DFT results

Li4HgBi3 (space group P4/mmm); r2SCAN+rVV10; total magnetic moment per atom: 0.00 μB per atom
GeTe2 (space group I-42d); HSE06; computed E_g: 1.12 eV [measured: GeTe2 (phase not stated): optical gap = 0.7 eV (film, crystallised by annealing at 200 C, 100 nm thick, Tauc plot)]
orthorhombic NaSrGaF6 (space group P212121); r²SCAN; modulus of rigidity (G): 20 GPa; Young's modulus E: 52 GPa
monoclinic AgGaGe2Se6 (space group Cc); strained cells' levels (r2SCAN, without spin-orbit coupling); deformation potential constant E_1 for electrons: 1.2 eV
orthorhombic Ti2ZnN (space group Cmcm); the RPA on formation and cohesion (on r2SCAN's orbitals); RPA atomization energy per atom: 4.82 eV/atom
hexagonal Hf3InC2 (space group P63/mmc); r²SCAN; volumetric mass density: 11.75 g/cm^3; signed distance to the hull of all other phases (positive above): -9 meV per atom; cohesive energy: 7.10 eV/atom; DOS(E_F): 0.23 per eV per atom
tetragonal Y4ZrN5 (space group I4/mmm); anisotropic Eliashberg theory in r2SCAN; T_c (anisotropic Eliashberg, r2SCAN, any SOC correction included): 7.7 K
orthorhombic CuGaSeS (space group Pmm2); HSE06; computed E_g: 1.26 eV [measured: CuGaSeS (I-42d): band gap = 2.08 eV (experimental value quoted from Samanta)]